{"formula": "mercury indium telluride (HgIn₂Te₄)", "sg": "Aem2", "xc": "LDA", "volume per atom [Å³ per atom]": 33.8, "measured": "HgIn2Te4 (I-4): volume = 33.81 Å³/atom (diffraction)"}
{"formula": "GdB2C2", "sg": "P4/mbm", "xc": "PET-OMat-S (machine-learned potential)", "volume per atom [Å³ per atom]": 10.5}